formula, symmetry, case, theory, calculated direct band gap [eV], measured
orthorhombic ZrHfO₄, Pmn2₁, -, TASK, 4.212, -
sphalerite ZnTe, -, "+4.5% shear, axes [001] and [110]", DFT-r2SCAN, 1.623, unstrained ZnTe (F-43m): band gap = 2.26 eV (298 K)
rhombohedral MgTe, R3̄m, -1% strain applied along the [112̄0] axis, DFT (LDA), 1.907, unstrained MgTe (F-43m): band gap = 3.5 eV (quoted in the Experimental column of Table 1)
hexagonal diamond Si, P63/mmc, +1% biaxial strain in the (11-20) plane, DFT (LDA), 0.932, unstrained Si (Fd-3m): smallest direct gap = 3.4 eV (300 K)
TiSi3C4, Amm2, "+2% biaxial strain in the (001) plane, other dimensions held", mBEEF, 2.117, -
BeCdSe2, P-4m2, -, B3PW91, 2.820, -
tetragonal TlBa₂SbO₆, I4/m, P = 4 GPa, mBEEF, 0.889, -
trigonal TeBiI, P3m1, -, HSE06+D3(BJ), 1.744, TeBiI (P-3m1): band gap = 0.38 eV
spinel GeSi₂N₄, -, P = 2.5 GPa, WC, 3.354, -
tetragonal Tl₂MgSiTe₄, I4̄2m, -, DFT-HSE06, 1.156, -
CaO2, C2/c, +1% uniaxial strain along [010], DFT-HSE06, 5.328, -
InAl4As4Sb, Imm2, -, HSE12, 1.892, -